DFT results

At the PBEsol level, ordered In0.5Ga0.5Bi (Pmm2, #25) shows a cell volume per atom of 26.9 Å3/atom.
At the MACE-MPA-0 (machine-learned potential) level, Ni2GeO4 (Fd-3m) (at 2.5 GPa) shows a cell volume per atom of 10.2 Å3/atom.
At the r2SCAN level, Au2ZnGa3 (P42/mcm, #132) shows a cell volume per atom of 18.7 Å3/atom.
At the PBEsol level, CrTiNbN3 (P3m1) (+2.25% biaxial strain in the (10-10) plane) shows a cell volume per atom of 9.7 Å3/atom.
At the PET-OMat-S (machine-learned potential) level, Pb2GaNbO6 (Fm-3m, #225) shows a cell volume per atom of 13.0 Å3/atom.
According to HSE06, Rh3IrAl4 (P4/mmm, #123) (at a pressure of 2.5 GPa) has a cell volume per atom of 13.0 Å3/atom.
At the LDA level, SeO2 (Pmc21) (+2% biaxial strain in the (010) plane) shows a cell volume per atom of 13.4 Å3/atom. As measured, unstrained SeO2 (P42/mbc) has a volume of 14.65 Å³/atom (173 K, diffraction).
According to GAM, AgGa (Pm-3m) has a cell volume per atom of 18.3 Å3/atom. Experimentally, it has a volume of 15.94 Å³/atom (diffraction).
According to MACE-MPA-0 (machine-learned potential), MgAl2Te4 (Ama2) has a cell volume per atom of 33.8 Å3/atom.
At the LDA level, CrOF2 (P4/mmm, #123) (remark: not the ground state) shows a cell volume per atom of 12.3 Å3/atom.
At the r2SCAN level, V2Pt3Zn (P4/mmm, #123) ((110) biaxial strain, ε = -1.6%) shows a cell volume per atom of 13.9 Å3/atom.
According to PET-OMat-S (machine-learned potential), ordered Ge0.6Sn0.4Se0.2Te0.8 (Cm, #8) has a cell volume per atom of 29.6 Å3/atom.
At the r2SCAN level, nickel monosilicide (Pmmn, #59) shows a cell volume per atom of 11.3 Å3/atom. In the lab, NiSi (Pnma) shows a volume of 12.10 Å³/atom (diffraction).
At the mBEEF level, CsMg4SbBi2 (P4/mmm) shows a cell volume per atom of 33.5 Å3/atom.
According to SevenNet-0 (machine-learned potential), K5CuO2Te (P4/mmm, #123) has a cell volume per atom of 29.7 Å3/atom.
According to PBEsol, InGaPAs (Cm) (+1% uniaxial strain along [001]) has a cell volume per atom of 24.1 Å3/atom.
According to HSE06, Sr2RuZnO6 (I4/m) has a cell volume per atom of 12.2 Å3/atom.
At the r2SCAN level, Mg3SnPb2As3Sb3 (Cm, #8) shows a cell volume per atom of 31.8 Å3/atom.
At the MACE-MPA-0 (machine-learned potential) level, BaSrIrMg (R3m, #160) shows a cell volume per atom of 36.6 Å3/atom.
At the PET-OMat-S (machine-learned potential) level, U2Ni2In (P4/mbm, #127) ((001) biaxial strain, ε = +1.6%) shows a cell volume per atom of 19.3 Å3/atom.
At the LDA level, Pt5Pd (P4/mmm, #123) shows a cell volume per atom of 14.7 Å3/atom.
According to PET-OMat-S (machine-learned potential), ordered ZnSe0.25S0.25Te0.5 (Ama2, #40) has a cell volume per atom of 25.5 Å3/atom.
According to TM, body-centered cubic tungsten has a cell volume per atom of 15.9 Å3/atom. When it is measured, the volume is 15.85 Å³/atom (298 K, diffraction).
At the PBEsol level, Lu4PdPtN4 (Cmmm, #65) shows a cell volume per atom of 13.7 Å3/atom.
At the MACE-MPA-0 (machine-learned potential) level, Zr6C (P-31m) shows a cell volume per atom of 20.8 Å3/atom.
At the r2SCAN level, Ti7FeN2 (Fm-3m, #225) (remark: not the ground state) shows a cell volume per atom of 14.0 Å3/atom.
At the MACE-MPA-0 (machine-learned potential) level, Zr2Te (Cmcm) (+3% biaxial strain in the (010) plane) shows a cell volume per atom of 22.7 Å3/atom.
According to HSE06, Na2AgTlF6 (R3, #146) ((11-20) biaxial strain, ε = -1%) has a cell volume per atom of 15.3 Å3/atom.
At the LDA level, RuPt (P4/mmm, #123) shows a cell volume per atom of 13.8 Å3/atom.
At the BEEF-vdW level, Mg2In2S3Te2 (P-3m1) shows a cell volume per atom of 28.0 Å3/atom.
At the PBEsol level, stannite Cu2HgGeS4 (I-42m, #121) ((110) biaxial strain, ε = -2%) shows a cell volume per atom of 19.0 Å3/atom. Measurements on unstrained Cu2HgGeS4 (I-42m) find a volume of 19.84 Å³/atom (diffraction).
According to PBEsol, In4BPSb4 (R3m) has a cell volume per atom of 29.9 Å3/atom.